AlInSi₂Sr₂Zn₄ [C2, No. 5] by rMS-RPBEl => theoretical E_gap 0.00 eV
intermetallic Ti₂NbSn [Fm3̄m, No. 225] by PET-OMat-S (machine-learned potential) => atomic volume 18.0 A^3/atom
L12 NbRh₃, (111) in-plane biaxial strain of -2% by MS0 => mean density of states in a window of roughly ±0.2 eV centred on EF 0.413 states/eV per atom, average vF 6.105 10⁵ m/s, E(ε) − E(0) 25.32 meV/atom, mean biaxial stress (tension positive) -14.42 GPa
gallium aluminum telluride (Ga₂AlTe₃) [C2/m, No. 12], +1.2% axial strain in the [010] direction by DFT (LDA) => theoretical E_gap 1.03 eV
cesium lithium iridium chloride (Cs₂LiIrCl₆) [P3̄m1, No. 164] by GW (G0W0@HSE06) => theoretical E_gap 5.00 eV
GeSi [P3m1, No. 156], under an applied pressure of 6 GPa by DFT-HSE06 (remark: without LO-TO splitting) => maximum zone-center phonon frequency (no LO-TO splitting) 447 cm⁻¹ [observed: Si0.5Ge0.5 (diamond-type random alloy, Fd-3m): highest zone-centre phonon = 490 cm⁻¹ (film, 300 K, Raman scattering)]
BaBi₂CaMg₄Sb₂ [Cm, No. 8] by r2SCAN+D3(BJ) (remark: doubtful) => CBM effective mass 0.33 m_e
ε1-Cu₃Ge, (001) in-plane biaxial strain of +0.75% by DFT-r2SCAN => atomic volume 12.5 A^3/atom
CdBr3 [C2] by DFT-PBEsol => formation energy -0.76 eV atom⁻¹
CsAcSeTe [R3m], -0.8% uniaxial strain along [0001] by r2SCAN+D3(BJ)-ATM => atomic volume 41.9 A^3/atom
Ge2Si3C3 [P3m1] by DFT-HSE06 => atomic volume 12.8 A^3/atom
bismuth silver gallium sulfide (BiAg₂GaS₄) [I4̄, No. 82] by HSE12s => lowest ω_opt(Γ) (< 0 if imaginary) 31.10 cm⁻¹
InGa2AlAs4 [Amm2] by DFT-r2SCAN (remark: without LO-TO splitting) => maximum zone-center phonon frequency (no LO-TO splitting) 353 cm⁻¹
intermetallic Ta₃Ru [Immm, No. 71] by DFT-HSE06 => mean density of states in a window of roughly ±0.2 eV centred on EF 0.363 states/eV per atom, average vF 6.358 10⁵ m/s
RbI2 [C2/m], on the lattice of CsI2 by DFT-r2SCAN => mean electronic dielectric constant ε∞ 3.689, zero-frequency electronic refractive index (directional average) 1.921
BiN₂SbSr₆ [Fm3̄m, No. 225] by PET-OMAD-S (machine-learned potential) => transverse elastic wave velocity in the polycrystal 2.850 km s⁻¹, Debye temperature derived from elastic moduli 310.0 K